{"formula": "Ba2I2MgS2", "sg": "I4/mmm, #139", "xc": "DFT-PBEsol", "lowest optical-branch frequency at the BZ center (negative for an imaginary mode) [cm-1]": 52.75, "ε∞ (isotropic average)": 4.971, "direction-averaged lattice contribution to the thermal conductivity at 300 K [W/mK]": 1.550, "in-plane (⊥ c) lattice thermal conductivity at 300 K [W/mK]": 2.017, "average κL at 300 K (isotopically pure) [W/mK]": 1.574, "n_avg (long-wavelength limit, mean over directions)": 2.230}
{"formula": "Cl6LiNa2Rh", "sg": "R3, #146", "case": "uniaxial strain ε = +1.6% along [0001]", "xc": "r²SCAN+rVV10+SOC", "V/N [Å³/atom]": 23}
{"formula": "As2Mg", "sg": "I4_122, #98", "case": "at 4 gigapascals", "xc": "DFT-PBEsol", "remark": "without LO-TO splitting", "ω_max(Γ) [cm-1]": 346}
{"formula": "MgY2HfO6", "sg": "R3", "xc": "vdW-DF2", "V/N [Å³/atom]": 13}
{"formula": "As2CrCu3", "sg": "P-4m2, #115", "xc": "PET-OMat-S (machine-learned potential)", "remark": "without LO-TO splitting", "ω_max(Γ) [cm-1]": 264}
{"formula": "Zr2Ti3Ir", "sg": "R-3m", "xc": "DFT-PBEsol", "formation energy per atom [eV atom⁻¹]": -0.5}
{"formula": "AlGaInP3", "sg": "Pmm2, #25", "xc": "DFT-PBEsol", "V/N [Å³/atom]": 22}
{"formula": "Ga2Te3", "sg": "I41md", "case": "+1.5% biaxial strain in the (001) plane, other dimensions held", "xc": "HISS", "calculated direct band gap [eV]": 2.141}
{"formula": "Hg2Cd3S4Se", "sg": "R3m", "xc": "DFT-r2SCAN", "remark": "without LO-TO splitting", "ω_max(Γ) [cm-1]": 290}
{"formula": "PtRh2Zn", "sg": "Cmmm, #65", "xc": "r²SCAN+SOC", "calculated VBM–CBM gap [eV]": 0.0}
{"formula": "wurtzite aluminum nitride", "sg": "P6_3mc, #186", "xc": "BEEF-vdW", "V/N [Å³/atom]": 11, "measured": "volume = 10.43 Å³/atom (diffraction)"}
{"formula": "RbAg5", "sg": "P6/mmm", "xc": "DFT-PBEsol", "arithmetic mean of the Voigt and Reuss shear moduli [GPa]": 27.49, "VRH-averaged elastic modulus E [GPa]": 71.98, "elastic constant C11 [GPa]": 87.02, "elastic constant C12 [GPa]": 36.61, "elastic constant C13 [GPa]": 52.84, "elastic constant C33 [GPa]": 126.6}
{"formula": "HfNb2Se6", "sg": "P-31m", "xc": "vdW-DF-cx", "density of states within about 0.2 eV of the Fermi energy [states/eV per atom]": 0.519}
{"formula": "ordered In0.5Ga0.5P0.25As0.75", "sg": "P3m1, #156", "case": "at 2 gigapascals", "xc": "DFT-HSE06", "ΔV/V [%]": -2.828}
{"formula": "CaCd2Ga2N4", "sg": "Cm, #8", "xc": "DFT-r2SCAN", "V/N [Å³/atom]": 14}
{"formula": "C2SiTi", "sg": "P3m1, #156", "case": "uniaxial strain ε = -2% along [0001]", "xc": "DFT-HSE06", "⟨ε⊥⟩ [%]": 0.484}